Simulation summary

crystal, symmetry, system, theory, remark, result, experiment
Al5GaN5P, "R3, rhombohedral", "O_N center (site 2 of 3), 1 in 10", r²SCAN, -, M_tot per cell 0.998 μB; highest spin moment of any atom 0.287 μB, -
Ca2AgAl7, P4mm, "neutral Al vacancy (site 4 of 5), 40-atom cell, from the pure elements", HSE, doubtful: it includes the strain energy of another functional's geometry, energy of formation 1.5 eV, -
Ti2NbAl9, I4/mmm, "neutral Al-on-Nb antisite, 48-atom cell, from the pure elements", r2SCAN+SOC, doubtful: it includes the strain energy of another functional's geometry, energy of formation 2.6 eV, -
CrWB(100) surface, "Immm, orthorhombic", 4.6 Å film, GGA-PBEsol, -, electronic DOS in a window of about ±0.2 eV centered on the Fermi energy 1.099 states/eV per atom, -
GaZnMg6, "Fmmm, orthorhombic", "In_Mg center (next to 2 Ga, 8 Mg and 2 Zn), 1 in 24", optB88-vdW, -, electronic DOS in a window of about ±0.4 eV centered on the Fermi energy 0.387 states/eV per atom, -
Be2Ge2PAs3, C2, "B substituting for Ge, 1 in 8", PET-OMAD-S (machine-learned potential), -, energy of substitution 0.7 eV, -
Ga3InAs2Sb2, "Cmm2, orthorhombic", "As_Sb[0] center, 32-atom cell, from the pure elements", r²SCAN, -, energy of formation -0.4 eV, -
Al2BP2As(100) surface, "I-4m2, tetragonal", 3.6 Å film, GGA-PBEsol, -, computed lowest direct bandgap 1.496 eV, -
Ca4NiO6, R-3c, "Pd substituting for Ni, 1 in 4", HSE, doubtful: it includes the strain energy of another functional's geometry, energy of substitution 0.9 eV, -
Hg2GeSe4, "I-4, tetragonal", "Cu_i[0] center, 35-atom cell", r²SCAN, -, displacement d_max of the most displaced host atom 0.191 Å, -
Y5TeSe5, C2/m, "(010) surface, 8.6 Å film", r²SCAN, -, computed energy gap 0.0 eV, -
RbVOBr4, C2, "neutral O vacancy, 28-atom cell, from the pure elements", r2SCAN+D3(BJ), -, energy of formation 2.2 eV, -
PdRb2F3Br, "Amm2, orthorhombic", "V_Pd[0] center, 28-atom cell", r²SCAN, -, average outward displacement of the defect's nearest neighbors 0.418 Å; displacement d_max of the most displaced host atom 0.854 Å, -
CdKRbO2(110) surface, "I4mm, tetragonal", 8.5 Å film, HSE, -, average nearest-neighbor distance 2.275 Å; vertical distance between the film's topmost and bottommost nuclei 5.923 Å; smallest interatomic separation 1.971 Å, -
Fe-langasite Ba3Fe3Si2TaO14, -, "V_Si[0] center, 46-atom cell", r2SCAN+rVV10, not the ground state, M_tot per cell 28 μB; highest spin moment of any atom 3.879 μB, -
Sn2GeZnO4, "Pm, monoclinic", -, rVV10, doubtful, c 9.533 Å; β (conventional cell) 100.5 deg, -
SnH2F2, "P21, monoclinic", "freestanding sheet, 1 layer", r2SCAN-L, -, electron affinity χ 1.7 eV, -
CoTe (cobalt(II) telluride), "P4/nmm, tetragonal", "Ga_Co center, 1 in 16", rVV10, -, energy of substitution 0.3 eV, -
PbHfO3 (lead hafnate), "R-3, rhombohedral", "(11-20) surface plane, 8.5 Å film", HSE12s, -, ionization energy 6.9 eV, -
CuZr4Mg, "P4/mmm, tetragonal", "V_Cu[0] center, 24-atom cell, from the pure elements", DFT-LDA, doubtful: it includes the strain energy of another functional's geometry, energy of formation 1.2 eV, -
Sb2TeSe2, "C2/m, monoclinic", -, BEEF-vdW, -, transverse elastic wave velocity in the polycrystal 1.463 km s⁻¹; Debye temperature ΘD from the average sound velocity 152.1 K, -
Ca2SnO4 (calcium orthostannate), "Pbam, orthorhombic", "Na_Sn center, 1 in 4", HSE, -, computed largest spacing between adjacent energy levels near the Fermi level 2.667 eV; computed occupied-unoccupied gap 0.365 eV; M_tot per cell 3 μB; highest spin moment of any atom 0.801 μB, undoped Ca2SnO4 (Pbam): band gap = 5.05 eV
W3Cr, Fm-3m, "(110) surface, 8.7 Å film", SevenNet-l3i5 (machine-learned potential), -, surface formation energy 3.5 J/m2, -
TaNaOCl4, "C2/m, monoclinic", "freestanding sheet, 1 layer", r2SCAN+rVV10, -, ionization energy 8.2 eV, -
rhombohedral NiLaO3, -, -, HSE, doubtful, electronic DOS in a window of about ±0.4 eV centered on the Fermi energy 0.088 states/eV per atom; highest spin moment of any atom 1.212 μB, -
SnRhZr6, "Pm-3, cubic", -, SCAN+rVV10, -, electronic DOS in a window of about ±0.4 eV centered on the Fermi energy 1.095 states/eV per atom, -
VWS3Se, "P3m1, trigonal", "P_S center (site 1 of 6), 1 in 18", BEEF-vdW, -, electronic DOS in a window of about ±0.4 eV centered on the Fermi energy 0.317 states/eV per atom; spin polarization near the Fermi level -30.28 %; M_tot per cell 5.625 μB; highest spin moment of any atom 0.920 μB, -
SrPO3F (strontium monofluorophosphate), "P21/c, monoclinic", "(001) surface plane, 6.9 Å film", HSE, -, average nearest-neighbor distance 1.685 Å; vertical distance between the film's topmost and bottommost nuclei 5.726 Å; smallest interatomic separation 1.491 Å, -
RuMoV(100) surface, "P4/nmm, tetragonal", 6.0 Å film, BEEF-vdW, -, electronic DOS in a window of about ±0.2 eV centered on the Fermi energy 1.004 states/eV per atom, -
Cs2AgAuCl6, I4/mmm, -, HSE, -, cell volume per atom 32 Å3/atom, volume = 29.98 Å³/atom (diffraction)
Ti2PdZn, F-43m, "In substituting for Zn, 1 in 8", r²SCAN, -, cell length a 6.297 Å; average distance from the dopant site to its 8 nearest neighbors 2.806 Å; change in average atomic volume 1.686 %, -
AlAu, "P4/nmm, tetragonal", -, HSE, -, computed energy gap 0.0 eV, "AlAu (monoclinic B31, P21/m): band gap = 0 eV (metallic, no gap)"